First-principles data

chalcopyrite GaAgSe2 | vdW-DF3-opt1 | mean atomic volume 25 Å^3/atom [measured: volume 24.26 Å³/atom (diffraction)]
NiIr2Cu5 intermetallic [Pmmm], constrained to the NiAg2Cu5 lattice | DFT (r2SCAN) | mean nearest-neighbour (NN) spacing 2.602 Å | average Ir-site bond length (12 nearest neighbors) 2.631 Å
C4H5N3O2 [P1], 4 GPa | r2SCAN+D3(BJ)-ATM (remark: doubtful) | electron effective mass m* 2.45 m_e
α-CO | DFT-LDA | elastic stiffness constant C11 -0.06 GPa | elastic stiffness constant C12 11.62 GPa | elastic stiffness constant C44 1.49 GPa [measured: C11 2.41 GPa (α, 61 K, ultrasonic), C12 1.44 GPa (α, 61 K, ultrasonic)]
V8Pt [I4/mmm] | rMS-RPBEl | enthalpy of formation -0.2 eV per atom
Sc3FeO6 (scandium iron oxide) [Cmc21] | DFT (r2SCAN) (remark: not the ground state) | mean atomic volume 11 Å^3/atom
MgSc2Rh intermetallic [P4/mmm], constrained to the MgSc2Co lattice | DFT (PBEsol) | bulk modulus K 68 GPa
VPt3 [Pm-3m] | DFT-LDA | density of electronic states g(E) within roughly 0.2 eV on either side of the Fermi level 1.085 states/eV per atom | spin polarization near the Fermi level 74.73 % | largest atomic spin magnetic moment 1.262 μ_B [measured: VPt3 (phase not stated): ordered moment 1 μB (for V, 1.7 K, atomically ordered)]
Ba2Sr2SnS5 (barium strontium tin sulfide) [P1], 56% unlike-species pairs, P1 ordering | PET-OMat-S (machine-learned potential) | ΘD (elastic) 257.1 K
AgLi2AsI6 [R-3], 6 GPa | PBEsol+D3 | computed Eg 1.8 eV
Fe3SnTe2 [P63/mmc] | rVV10 (remark: doubtful) | magnetocrystalline anisotropy energy (MAE, easy axis positive) 0.372 meV atom⁻¹
YCu2Sn2 intermetallic [P4/nmm] | AM05 | computed Eg 0.0 eV
MnNi7 intermetallic [Im-3m], constrained to the MnFe7 lattice | hybrid DFT (HSE06) | density of electronic states g(E) within roughly 0.2 eV on either side of the Fermi level 0.336 states/eV per atom | spin polarization near the Fermi level -33.97 % | largest atomic spin magnetic moment 4.259 μ_B
MgSc2SnO (magnesium scandium tin oxide) [P4/mmm] | MACE-MPA-0 (machine-learned potential) | G_Hill 25.72 GPa | Young's modulus (Voigt–Reuss–Hill average) 68.89 GPa | elastic stiffness constant C11 156.7 GPa | elastic stiffness constant C12 74.38 GPa | elastic stiffness constant C13 36.46 GPa | elastic stiffness constant C33 83.17 GPa
Cd2HgZn2Te5 [I-4m2] | PET-MAD-S 1.6+D3(BJ) (machine-learned potential) (remark: without LO-TO splitting) | highest optical phonon frequency at Γ 189 cm^-1
KInBr3 (potassium indium bromide) [R3] | hybrid DFT (HSE06) | crystal density 3.478 g/cm3 | mean nearest-neighbour (NN) spacing 2.874 Å | lattice parameter a 7.973 Å | c 20.48 Å | mean first-shell distance at the Br site 2.707 Å